Simulation summary

crystal	space group	system	functional	calculated Eg [eV]	experimental value
ordered Ge₀.₇₅Si₀.₂₅O₂	P2/m	-	HSE06 hybrid DFT	4.24	-
Sr2TiZrO6	P4/mmm	on the lattice of Sr2TiRuO6	DFT-LDA	2.41	-
ZnMgSSe	P3m1	-	GLLB-SC	3.44	-
dolomite MgCaC₂O₆	-	-3.6% (0001) biaxial strain, out-of-plane dimension fixed	HSE06@PBE	7.28	-
MoWS₃Se	Cm	shear strain of +6.75% between the [001] and [010] directions	PBE0@PBE	2.13	-
MgNaKF₄	I4mm	-1.2% isotropic strain within the (001) plane	PBE+rVV10L	6.16	-
Ta₃AgO₈	Pmmn	-	HSEsol	2.84	-
KLaZr2O6	Pmma	+1.5% biaxial strain in the (001) plane	HSE06@PBE	5.20	-
Sn6S5Se	Amm2	-3% biaxial strain in the (001) plane	DFT (PBEsol)	0.00	-
Nb₂BiK₃O₉	P4mm	+1.2% isotropic strain within the (001) plane	DFT (PBE)	0.00	-
Cd4InGaO6	P2/m	-	DFT (PBE)	0.00	-
InScLaN₃	Imm2	lattice fixed to that of YScInN₃	DFT (PBEsol)	0.64	-
Ga₂In₂N₃Sb	P1	-	DFT-LDA	0.00	-
InAuBa₂Cl₈	P4mm	-	PBE+D3	0.00	-
W2V2S5Te3	Cm	-	r2SCAN+rVV10	0.00	-
rutile TiO2	P42/mnm	-1% biaxial strain in the (001) plane	HSEsol	3.29	unstrained TiO2 (rutile, P42/mnm): band gap = 3.1 eV
VInSe₄	P2₁/c	nonmagnetic calculation	DFT (PBEsol)	0.00	-
NiCdPb8	C222	-	revPBE	0.00	-
cubic strontium titanate	Pm-3m	+0.8% isotropic strain within the (001) plane	DFT (PBE)	1.76	unstrained SrTiO3 (perovskite, Pm-3m): band gap = 3.25 eV (ellipsometry)
Ti₂ZrHfO₈	Pm	-	HSE06 hybrid DFT	4.94	-
Al₂InN₃	P3m1	[1-100] axis strained uniaxially by -2%	DFT (PBEsol)	0.46	-
RhCuCd4	I422	on the lattice of RhAuCd4	DFT (PBEsol)	0.00	-
ordered Mg₀.₄Zn₀.₆O	Imm2	+3% isotropic strain within the (010) plane	DFT (PBEsol)	1.30	Mg0.4Zn0.6O (alloy, wurtzite, P63mc): optical gap = 4.35 eV (film, 298 K, direct-gap plot, excitonic edge, barrier layer, optical transmittance)
AuTeI	P2₁/c	+3% isotropic strain within the (010) plane	PBE0@PBE	2.05	unstrained AuTeI (P21/c): optical gap = 0.9 eV (approximate value, spectral reflectance)
GaY₃O₆	Cmc2₁	-	DFT (PBE)	3.88	band gap = 5.49 eV (powder, UV-visible absorption)
hcp indium	-	-	PBE+D3(BJ)	0.00	In (phase not stated): band gap = 0 eV (a metal, no gap)
BaBiO2Br	I4mm	-	WC	1.76	-
Sn₈Pb₂Se₅Te₅	Cm	-2.4% isotropic strain within the (001) plane	r2SCAN meta-GGA	0.00	-
YScAl2N4	Pmm2	-2.25% biaxial strain in the (100) plane, other dimensions held	LAK	1.43	-
PtP2	P-3m1	-	PBE+D3(BJ)	0.00	-
Sr2SnTiO6	Fm-3m	-1.2% uniaxial strain along [110]	DFT (PBEsol)	3.18	-
V2O5	P-1	-	PBE0	4.12	V2O5 (orthorhombic layered (Pmmn)): optical gap = 2.3 eV (single crystal, 300 K, transmission EELS)